Calculated properties

| compound | symmetry | system | theory | remark | static relative permittivity | measured |
|---|---|---|---|---|---|---|
| WMoS4 | P-6m2 | -1% biaxial strain in the (0001) plane | PBE+D3(BJ) | - | 12 | - |
| wurtzite MgO | P63mc | +1.5% biaxial strain in the (0001) plane | PBE | - | 6 | unstrained MgO (Fm-3m): static permittivity = 9.83 |
| caesium hexafluorobismuthate | R3̄ | +0.5% biaxial strain in the (0001) plane | PBE | - | 6 | - |
| Ga₅AlP₆ | C222 | - | PBEsol | - | 12 | - |
| aluminium arsenide | - | at 3 GPa | PBEsol | - | 11 | AlAs (zincblende, F-43m) at ambient pressure: static permittivity = 10.1 (298 K) |
| ordered Mg₀.₅Cd₀.₅Se | R3m | +0.5% biaxial strain in the (10-10) plane | PBE | doubtful | 9 | - |
| tetragonal PbTiO3 | P4mm | - | PBEsol | doubtful | 78 | static permittivity = 200 (tetragonal perovskite, 298 K) |
| alpha-aluminium oxide | R3̄c | at 6 GPa | PBEsol | - | 10 | Al2O3 (R-3c) at ambient pressure: static permittivity = 10 (substrate, at 10 GHz) |
| GaSc3O6 | R-3 | at 3 GPa | PBE | - | 18 | - |
| fluorite cadmium difluoride | - | +2% biaxial strain in the (111) plane, other dimensions held | PBE | - | 11 | unstrained CdF2 (fluorite, Fm-3m): static permittivity = 8.33 (298 K) |
| wurtzite tin monocarbide | - | +0.75% biaxial strain in the (0001) plane | PBE | doubtful | 15 | - |
| germanium carbide | P6₃mc | on the lattice of SiC | PBEsol | - | 10 | - |
| 2H-zinc(II) sulfide | - | - | PBE | - | 9 | ZnS (F-43m): static permittivity = 8 (polycrystal, hot-pressed, at 8.5-12 GHz) |
| O2-type lithium cobaltate | - | -2.25% biaxial strain in the (0001) plane, other dimensions held | PBEsol | doubtful | 14 | - |
| ordered CdS₀.₇₅Se₀.₂₅ | P3m1 | -0.5% biaxial strain in the (0001) plane | PBE | doubtful | 10 | - |
| LaLuO3 | P3m1 | -0.8% uniaxial strain along [0001] | PBE | - | 23 | unstrained LaLuO3 (perovskite, Pnma): static permittivity = 22 (single crystal) |
| ordered Ge₀.₅Si₂.₅N₄ | Pm | -2.4% biaxial strain in the (100) plane | r2SCAN | - | 8 | - |
| strontium lanthanum gallate | I4mm | +2% uniaxial strain along [110], other dimensions held | PBEsol | - | 38 | unstrained SrLaGaO4 (I4/mmm): static permittivity = 22 (300 K, at 10 GHz) |
| BiSbSTe₂ | R3m | -1% biaxial strain in the (0001) plane | PBE+D3(BJ) | doubtful | 122 | - |
| defect chalcopyrite zinc selenogallate | I4̄ | +1% biaxial strain in the (001) plane | PBEsol | - | 11 | - |
| Ba₂ScTaO₆ | P4/mmm | -3.6% biaxial strain in the (001) plane | r2SCAN | - | 159 | - |
| greenockite (cadmium(II) sulfide) | - | +2.4% biaxial strain in the (11-20) plane, other dimensions held | PBEsol | doubtful | 10 | unstrained CdS (P63mc): static permittivity = 9.02 (300 K, for shear acoustic mode) |
| Ca₃CdO₄ | Cmmm | -1.5% uniaxial strain along [100] | PBEsol | - | 16 | - |
| lead zirconate titanate 50/50 | Amm2 | - | PBE | - | 133 | PbZr0.5Ti0.5O3 (alloy, P4mm): static permittivity = 641 (298 K, capacitance bridge) |
| RbKHgO2 | I4mm | +1.2% uniaxial strain along [001] | PBE | - | 8 | - |
| rutile GeO2 | P42/mnm | +4.5% shear strain between [100] and [001] | PBEsol | - | 14 | unstrained GeO2 (P42/mnm): static permittivity = 14.5 (single crystal, in the basal plane, infrared reflectance) |
| K₂BiNbO₆ | Fm3̄m | on the lattice of K2TaNbO6 | PBE | doubtful | 27 | - |
| ordered Sc₀.₅In₀.₅N | R3̄m | - | PBEsol | - | 43 | - |
| BaCdAsF | P4/nmm | +2% uniaxial strain along [001] | PBEsol | doubtful | 20 | - |
| Ba₂ZrSnO₆ | P4/mmm | -1.2% biaxial strain in the (001) plane | PBEsol | - | 33 | - |
| KBBF (KBe₂BO₃F₂) | R32 | - | PBE | - | 6 | - |
| InGa₂ScN₄ | P3m1 | -0.5% uniaxial strain along [0001] | PBEsol | doubtful | 12 | - |